DFT results

PBE gives Gd3CeO4 (space group Amm2) (at 15 GPa) a magnetization M of 3.04 μ_B/atom. PBEsol predicts that a freestanding sheet of Hf$_{2}$TaS$_{2}$Se$_{4}$ (biaxial in-plane strain ε = +0.75%) has an average distance from each atom to its closest neighbor of 2.562 Å, a thickness d from the bottommost to the topmost atom of 3.237 Å, a minimum first-shell coordination distance d$_{min}$ of Ta of 2.464 Å and a longest Ta–neighbour distance in the first coordination sphere of 2.610 Å. rev-vdW-DF2 predicts that monoclinic TaPtTe$_{4}$ (space group No. 10) (remark: doubtful: it includes the strain energy of another functional's geometry) has a formation energy per atom of -0.16 eV per atom. PET-OMat-S (machine-learned potential) predicts that trigonal HgPbSe$_{2}$ (space group No. 156) (remark: without LO-TO splitting) has a highest optical phonon frequency at Γ of 153 cm-1. PET-OMat-S (machine-learned potential) predicts that tetragonal K$_{2}$TaSbO$_{6}$ (space group No. 123) (remark: without LO-TO splitting) has a highest optical phonon frequency at Γ of 767 cm-1. PET-OMat-S (machine-learned potential) predicts that monoclinic RuFeTe₂Se₂ (space group P2/m) (biaxially strained by +1% in the (100) plane) has a frequency of the lowest Γ-point optical mode (negative values denote imaginary frequencies) of 113.4 cm-1. PBE gives InScNP (space group P3m1) (+2.25% biaxial strain in the (0001) plane) a computed bandgap energy of 1.02 eV. r²SCAN gives orthorhombic Ba$_{2}$SrTi$_{3}$O$_{9}$ (space group No. 65) (external pressure of 8 GPa) (remark: doubtful) a m$_{h}$* (harmonic average over directions) of 1.149 m0. r²SCAN predicts that rhombohedral ZrSi$_{4}$N$_{5}$ (space group No. 166) has a density of states within about 0.2 eV of the Fermi energy of 0.237 states/eV per atom. PBEsol gives orthorhombic FeB (space group No. 62) (ε_[010] = -2.4%, uniaxial) a magnetization M of 0.57 μ_B/atom. In experiments on unstrained FeB (Pnma), the saturation moment per atom is 0.56 μB (extrapolated to 0 K). PW91 predicts that rhombohedral SrCaO$_{2}$ (space group No. 166) (external pressure of 6 GPa) (remark: without LO-TO splitting) has a highest optical phonon frequency at Γ of 467 cm-1. rev-vdW-DF2 gives cubic ZnO (space group No. 216) an atomic volume of 12.1 Å³ per atom. When ZnO (P63mc) is measured, the volume is 11.80 Å³/atom (diffraction).